DFT results

vdW-DF3-opt2 run on L12-ordered PtFe₃ finished: lattice parameter a = 3.704 angstrom [lab value: a = 3.75 Å (L12 cubic, 300 K)]
PBE+D3 run on cubic sodium tungstate finished: lattice parameter a = 9.122 angstrom [lab value: a = 9.122 Å (cubic spinel, ceramic, 300 K, powder XRD)]